First-principles data

DFT-PBE gives ScFeRh (Imma) (+1.5% biaxial strain in the (001) plane) an a-axis lattice constant of 4.895 angstrom, a lattice constant b of 5.467 angstrom, a lattice parameter c of 7.034 angstrom, a crystallographic density Dx of 7.188 g/cm³, an average nearest-neighbour interatomic distance of 2.621 angstrom and a shortest Fe–X distance (X in the first shell) of 2.447 angstrom. Measurements on ZrRu (Pm-3m) find a volume of 17.16 Å³/atom (diffraction). MACE-MPA-0 (machine-learned potential) gives B2 ZrRu a V/N of 18 Å³/atom.